First-principles data

Q: What does MACE-MPA-0 (machine-learned potential) give for Hg4Zn4S3Te5 (P3m1)?
A: The mean atomic volume is 29.7 A^3/atom.

Q: What does PET-OMat-S (machine-learned potential) give for manganese copper fluoride (MnCuF4) (Cmmm)?
A: The mean atomic volume is 12.5 A^3/atom.

Q: What does SevenNet-l3i5 (machine-learned potential) give for Mo2Ni3P (P63/mmc) (-1.5% biaxial strain in the (10-10) plane)?
A: The mean atomic volume is 11.9 A^3/atom.

Task: estimate the DFT-LDA result for InGaSeTe (R3m).
Answer: mean atomic volume 28.7 A^3/atom

Task: estimate the DFT-LDA result for TaTe2 (tantalum(IV) telluride) (P63/mmc).
Answer: mean atomic volume 24.9 A^3/atom
Experimentally, TaTe2 (C2/m) has a volume of 26.32 Å³/atom (diffraction).

Task: estimate the DFT (PBE) result for magnesiochromite (magnesium chromite) (remark: not the ground state).
Answer: mean atomic volume 10.7 A^3/atom
In the lab, it shows a volume of 10.33 Å³/atom (diffraction).

Task: estimate the DFT-LDA result for ordered Cd0.5Zn0.5BrI (Pmm2).
Answer: mean atomic volume 31.3 A^3/atom

Task: estimate the rev-vdW-DF2 result for GeSb2Te4 (GST-124) (I-4m2).
Answer: mean atomic volume 31.8 A^3/atom

Task: estimate the PET-OMAD-S (machine-learned potential) result for CdSnP2 (cadmium tin diphosphide) (R3m) (-1.5% strain applied along the [0001] axis).
Answer: mean atomic volume 25.0 A^3/atom

Q: What does DFT (PBEsol) give for ordered Sn0.5Ge0.5Se (P4/mmm)?
A: The mean atomic volume is 24.0 A^3/atom.

Q: What does PET-OMat-S (machine-learned potential) give for Ge6SeTe5 (Cm)?
A: The mean atomic volume is 27.7 A^3/atom.

Q: What does PET-MAD-S 1.6 (machine-learned potential) give for AlGa3P4 (P-43m)?
A: The mean atomic volume is 20.3 A^3/atom.

Q: What does PET-MAD-S 1.6 (machine-learned potential) give for ordered Sn0.5Ge0.25Si0.25O2 (C2/m)?
A: The mean atomic volume is 10.3 A^3/atom.

Q: What does DFT (PBEsol) give for η-Sn4Au (Ccce) (+1.5% (010) biaxial strain)?
A: The mean atomic volume is 25.2 A^3/atom.
When unstrained Sn4Au (Aea2) is measured, the volume is 24.84 Å³/atom (diffraction).

Task: estimate the r2SCAN meta-GGA result for CoNiGe2 (Pmc21).
Answer: mean atomic volume 13.1 A^3/atom

Task: estimate the Stillinger-Weber (force field) result for wurtzite mercury(II) telluride (P63mc) (-1.2% (11-20) biaxial strain).
Answer: mean atomic volume 33.3 A^3/atom
Measurements on unstrained HgTe (F-43m) find a volume of 33.70 Å³/atom (diffraction).

Q: What does PET-OMat-S (machine-learned potential) give for ordered Sr0.25Ca0.75Si2 (C222)?
A: The mean atomic volume is 21.5 A^3/atom.

Q: What does DFT (PBEsol) give for Pd2GeSi (Pmc21) (-3% biaxial strain in the (001) plane)?
A: The mean atomic volume is 14.8 A^3/atom.

Task: estimate the r2SCAN meta-GGA result for antifluorite dilithium oxide (+3.6% (110) biaxial strain).
Answer: mean atomic volume 8.3 A^3/atom
When unstrained Li2O (Fm-3m) is measured, the volume is 8.19 Å³/atom (diffraction).

Task: estimate the PBE+D3(BJ) result for ordered WS0.25Se1.75 (P3m1).
Answer: mean atomic volume 19.5 A^3/atom

Task: estimate the DFT (PBEsol) result for ordered In0.5Ga0.5As0.5P0.5 (Cm).
Answer: mean atomic volume 24.0 A^3/atom

Q: What does DFT (PBEsol) give for Sn2Ge5C (P3m1)?
A: The mean atomic volume is 22.7 A^3/atom.

Q: What does r2SCAN meta-GGA give for ordered In0.5Al0.5Bi (R3m)?
A: The mean atomic volume is 35.5 A^3/atom.

Task: estimate the DFT (PBEsol) result for Ag2BaGeS4 (I-42m).
Answer: mean atomic volume 22.9 A^3/atom
In the lab, it shows a volume of 23.36 Å³/atom (diffraction).